Calculated properties

In experiments on LiBO2 (P21/c), the formation enthalpy is -2.6745 eV/atom (298.15 K).
Task: estimate the HSEsol result for monoclinic LiBO2.
Answer: enthalpy of formation -2.52 eV per atom

Task: estimate the revPBE+D3 result for SrGa2S4 [Fddd].
Answer: high-frequency dielectric constant 5.37

Task: estimate the DFT (r2SCAN) result for AsSeI [P21/c].
Answer: enthalpy of formation -0.19 eV per atom

Experiment gives GdAl2 (Fd-3m) a C11 of 169.3 GPa (4 K, measured elastic constants) and a C12 of 34.92 GPa (4 K, measured elastic constants).
Task: estimate the hybrid DFT (HSE06) result for C15 GdAl2.
Answer: G_iso 66.4 GPa, E (polycrystalline average) 156 GPa, Poisson's ratio of a randomly oriented polycrystal 0.178, elastic stiffness constant C11 177 GPa, elastic stiffness constant C12 32.8 GPa and elastic stiffness constant C13 32.8 GPa

Q: What does vdW-DF3-opt2 give for Y5Pb3 [P63/mcm]?
A: The V/N is 28.8 Å³ per atom.

Task: estimate the vdW-DF3-opt2 result for Rh2Si [Pnma].
Answer: enthalpy of formation -0.70 eV per atom

When LaVO4 (P21/c) is measured, b = 7.281, c = 6.722 Å (monoclinic (monazite type), powder, P21/n setting, XRD reference data, on the paper's own axes).
Q: What does DFT (LDA) give for LaVO4 [P21/c]?
A: The unit cell dimension a is 6.598 Å, the b lattice parameter is 7.172 Å, the c-axis length is 8.231 Å and the angle β between lattice vectors a and c is 125.64 degrees.

In the lab, BeSiN2 (Pna21) shows a = 2.869, c = 4.668 Å (mean value; basic cell, superstructure ignored, on the paper's own axes).
Q: What does r2SCAN+D4 give for orthorhombic BeSiN2?
A: The unit cell dimension a is 4.957 Å, the b lattice parameter is 5.724 Å and the c-axis length is 4.659 Å.

Experimentally, LaNi (Cmcm) has a formation enthalpy of -49.6 kJ/mol, or -0.257 eV/atom (298 K, high temperature calorimetry).
Q: What does revPBE give for LaNi [Cmcm]?
A: The enthalpy of formation is -0.33 eV per atom.

As measured, ZrSiO4 (I41/amd) has a refractive index of 1.925 (zircon, at 589 nm) and a size of the birefringence of 0.055 (zircon, single crystal, visible).
Task: estimate the r2SCAN+D3 result for ZrSiO4 [I41/amd] (remark: of the electrons alone, at long wavelengths).
Answer: optical index n 1.97 and optical birefringence 0.0504

Q: What does PBEsol, at 300 K with vibrations, on the crystal relaxed again in that give for LiN3 [C2/m]?
A: The V/N is 11.3 Å³ per atom.

Task: estimate the r2SCAN+D4 result for La4Cu6MnS10 [P-1].
Answer: local spin moment on Mn 4.32 μ_B